DFT results

Formula	Space group	Case	Method	Remark	Result	experiment
trigonal Al3Ga5S8	P3m1	-	PET-MAD-S 1.6+D3(BJ) (machine-learned potential)	-	formation energy -0.9 eV/atom	-
LiZnAuSn	F-43m	-	r²SCAN+D3(BJ)	-	density of states within about 0.2 eV of the Fermi level 0.208 states/eV per atom	-
orthorhombic CdCa3F8	Cmmm	-1% axial strain in the [001] direction	DFT-PBE	-	calculated band gap 5.0 eV	-
orthorhombic WTiO5	Amm2	-	DFT-PBE	-	lattice constant a 3.787 Å; lattice constant b 3.825 Å; lattice constant c 12.84 Å; density 5.564 g/cm³; mean distance to the nearest neighbour 1.896 Å; shortest distance from W to its first shell of neighbours 1.823 Å	-
tetragonal SnNbBa2O6	P4/mmm	-0.75% (001) biaxial strain	DFT-PBEsol	doubtful	density of states within about 0.2 eV of the Fermi level 0.257 states/eV per atom; mean in-plane stress, positive in tension -1.737 GPa	-
orthorhombic PbBa2	Pnma	-	DFT-PBE	-	density 5.752 g/cm³; mean distance to the nearest neighbour 3.584 Å; lattice constant a 8.889 Å; lattice constant b 5.784 Å; lattice constant c 10.82 Å; mean distance from the Pb site to its 9 nearest neighbours 3.805 Å	a = 8.651, b = 5.691, c = 10.618 Å (diffraction, on the paper's own axes)
tetragonal ScYN2	P4/mmm	+0.8% axial strain in the [110] direction	PET-MAD-S 1.6 (machine-learned potential)	-	energy relative to the unstrained cell 0.796 meV/atom; uniaxial stress, positive in tension 2.398 GPa	-
hexagonal B2NP	P-6m2	-	rev-vdW-DF2	-	formation energy 0.1 eV/atom	-